formula, symmetry, case, measured, method, volume [Å³ per atom]
tetragonal NbRu6Si4W, "I4/mmm, tetragonal", under 2 GPa pressure, -, r2SCAN, 13.2
monoclinic AgHg2InS2Se2, "Cm, monoclinic", -, -, LDA, 25.6
monoclinic AlGaIn2PSb3, "Cm, monoclinic", -, -, HSE06, 29.6
cubic BaSrZn, "F-43m, cubic", -, -, MS-B86bl, 44.5
rhombohedral CuLaNiZn, "R3m, rhombohedral", -, -, HSE06, 19.0
tetragonal CN2Nb2Zr, "I4mm, tetragonal", -, -, PBEsol, 11.2
monoclinic AlBiGaP, "Cc, monoclinic", -, -, r2SCAN, 25.5
Al2SeSBr2, P-1, -, -, r2SCAN+D4, 27.4
orthorhombic KLi2P, "Pmmn, orthorhombic", -, -, PET-OMAD-S+D3(BJ) (machine-learned potential), 19.6
monoclinic Al3As2InSb2, "Cm, monoclinic", -, -, SCAN+rVV10, 27.1
monoclinic Pt5Ta, "C2/m, monoclinic", -, -, EAM (force field), 15.5
PdC2, Pa-3, -, -, SCAN+rVV10, 10.1
trigonal F6GaSnTl, "P3, trigonal", -, -, r2SCAN+rVV10, 15.4
tetragonal AlGeNi2, "P4/mmm, tetragonal", -, -, PET-OMat-S (machine-learned potential), 12.3
tetragonal ordered MgSe0.5Te0.5, "I-42d, tetragonal", under 1.5 GPa pressure, -, r2SCAN, 28.8
cubic Al3GeRu4, "Im-3m, cubic", -, -, LAK, 13.6
rhombohedral B2BaHfO6, "R-3, rhombohedral", -, "B2BaHfO6 (R3c): volume 13.00 Å³/atom (295 K, diffraction)", PET-MAD-S 1.6 (machine-learned potential), 13.0
hexagonal BaCuZn, "P-6m2, hexagonal", -, -, HSE06, 27.6
triclinic PtW, "P-1, triclinic", -, -, PET-OMat-S (machine-learned potential), 15.7
rhombohedral Au2PdSn4, "R-3m, rhombohedral", -, -, r2SCAN, 23.0
orthorhombic MgSSe2Zn2, "Cmc21, orthorhombic", -, -, r2SCAN, 22.8
rhombohedral C2LiLuO6, "R-3, rhombohedral", uniaxial strain ∥ [0001]: +1.6%, -, rMS-RPBEl, 11.3
monoclinic CuF3 (copper(III) fluoride), "C2/m, monoclinic", -0.8% (001) biaxial strain, -, HSE06+D3(BJ), 12.1
tetragonal AuLiPd6Pt4, "I4/mmm, tetragonal", -, -, MACE-MPA-0 (machine-learned potential), 15.5